rigid-ion Morse (force field) gives TiSi₃O₈ (space group I4̄2d) (I212121 order) an energy relative to the P4̄m2 ordering of -9.722 meV/atom. HSE06@PBE gives SnSiO4 (space group P2) (+2% uniaxial strain along [010]) a calculated band gap E_g of 4.1 eV. r2SCAN+D3(BJ) gives ordered Cd₀.₅Hg₀.₅Cl₂ (space group C2/m) a softest optical mode frequency at q = 0 (negative if unstable) of 35.60 1/cm. PBEsol gives Ba₃HfSn₂O₉ (space group P4/mmm) (+0.5% uniaxial strain along [110]) a calculated minimum direct band gap of 1.822 eV. LDA gives Hf₅ZrN₆ (space group C2/m) (remark: doubtful: it includes the strain energy of another functional's geometry) a heat of formation of -2.4 eV per atom. PBE+D3(BJ) gives HfPtS₂Se₂ (space group Pm) a CBM effective mass of 0.50 m_0. LDA predicts that baddeleyite (zirconium dioxide) (+2.25% biaxial strain in the (001) plane) has a calculated band gap E_g of 3.5 eV. Experimentally, unstrained ZrO2 (monoclinic, P21/c) has a band gap of 5.83 eV (direct). MACE-MPA-0 (machine-learned potential) gives Fe₃PtNi₄ (space group P4/mmm) a V/N of 12 A^3/atom. PBEsol gives MgZnSn₂O₆ (space group R3) (-1.5% biaxial strain in the (0001) plane) a CBM effective mass of 0.25 m_0. PBEsol predicts that Hf₄WC₅ (space group R3̄m) has a V/N of 12 A^3/atom. PBEsol gives Cu₂AuGa (space group Fm3̄m) a heat of formation of -0.1 eV per atom. PBE gives Fe3Ge (space group Pm-3m) a cell parameter a of 3.637 angstrom, a volumetric mass density of 8.287 g/cm^3 and a mean nearest-neighbor separation of 2.572 angstrom. Experimentally, Fe3Ge (Pm-3m) has a = 3.66 Å (cubic L1_2 (ε1)). PBE predicts that GaAlAs2 (space group P3m1) (-1.5% biaxial strain in the (0001) plane) (remark: doubtful) has a CBM effective mass of 0.08 m_0. PBEsol predicts that sodium bismuth sulfide (NaBiS₂) (space group R3̄m) has a V/N of 23 A^3/atom. SCC-DFTB (tight binding) predicts that silicon (Si) (space group I4̄3m) (at 1 GPa) has a CBM effective mass of 0.66 m_0. In experiments on Si (Fd-3m) at ambient pressure, the electron mass is 0.26 mₑ (a conductivity mass). PBEsol predicts that wurtzite gallium antimonide (-1.5% uniaxial strain along [11-20]) (remark: without LO-TO splitting) has a highest phonon wavenumber at q = 0 (without LO–TO splitting) of 224 1/cm. When unstrained GaSb (zinc blende, F-43m) is measured, the highest zone-centre phonon is 225.6 cm⁻¹ (Raman scattering). PBEsol predicts that Pb₃Hf₂SnO₉ (space group Pm) (on the lattice of Pb3Ti2SnO9) has a calculated minimum direct band gap of 2.599 eV. PBEsol predicts that CoNiAl₂ (space group Cmmm) (+0.5% biaxial strain in the (001) plane) has a maximum distance from Al to its first-shell neighbors of 2.925 angstrom and an out-of-plane strain ε_⊥ for the (001) orientation of -0.567 %. PBEsol gives cubic PTO (space group Pm3̄m) (remark: without LO-TO splitting) a highest phonon wavenumber at q = 0 (without LO–TO splitting) of 490 1/cm. Experiment gives PbTiO3 (tetragonal perovskite, P4mm) a highest zone-centre phonon of 626.8 cm⁻¹ (ceramic, 300 K, unpolarised Raman). PBE gives A15 Ta3Si (space group Pm-3n) (-3% uniaxial strain along [110]) a V/N of 17 A^3/atom. GFN1-xTB (tight binding) gives ordered WSe₁.₅S₀.₅ (space group Cm) (+1.5% biaxial strain in the (100) plane) (remark: doubtful) a CBM effective mass of 0.72 m_0. GLLB-SC gives CuI (space group P3m1) (+1% biaxial strain in the (0001) plane) a calculated minimum direct band gap of 3.179 eV. Measurements on unstrained CuI (zincblende, F-43m) find a band gap of 3.1 eV. MS2 predicts that As₂SiTeO₈ (space group Pm) (remark: doubtful: it includes the strain energy of another functional's geometry) has a heat of formation of -1.3 eV per atom. GFN1-xTB (tight binding) gives 4H-silicon carbide (-0.5% biaxial strain in the (0001) plane) a V/N of 11 A^3/atom. Measurements on unstrained SiC (27-layer polytype, R3m) find a volume of 10.34 Å³/atom (diffraction).